Computed values

Task: estimate the PBE result for Ag4In2SnSb (space group #25) (at 6 GPa).
Answer: volume 21 Å³ per atom

Task: estimate the GFN1-xTB (tight binding) result for ordered GaP0.25As0.75 (space group #121) (-1.5% biaxial strain in the (001) plane).
Answer: volume 23 Å³ per atom

In experiments on Ni2CuSn (Fm-3m), the volume is 13.05 Å³/atom (diffraction).
Task: estimate the PET-MAD-S 1.6 (machine-learned potential) result for L21 Ni2CuSn.
Answer: volume 13 Å³ per atom

Task: estimate the PBEsol result for Nb3AsP2 (space group #8) (Cm order with 42% unlike pairs).
Answer: volume 16 Å³ per atom

When unstrained Si3N4 (P63/m) is measured, the volume is 10.39 Å³/atom (200 K, diffraction).
Q: What does PBEsol give for β-Si3N4 (space group P63/m) (+2.25% biaxial strain in the (11-20) plane)?
A: The volume is 11 Å³ per atom.

As measured, Ni3Fe (Pm-3m) has a volume of 11.14 Å³/atom (diffraction).
Task: estimate the SevenNet-0 (machine-learned potential) result for Ni3Fe (space group #166).
Answer: volume 11 Å³ per atom

Task: estimate the PBE+U result for ordered Sr0.5Ca0.5HfO3 (space group #123).
Answer: volume 14 Å³ per atom

In experiments on NiO (Fm-3m), the volume is 9.12 Å³/atom (diffraction).
Q: What does MACE-MPA-0 (machine-learned potential) give for NiO (nickelous oxide) (space group #63)?
A: The volume is 9 Å³ per atom.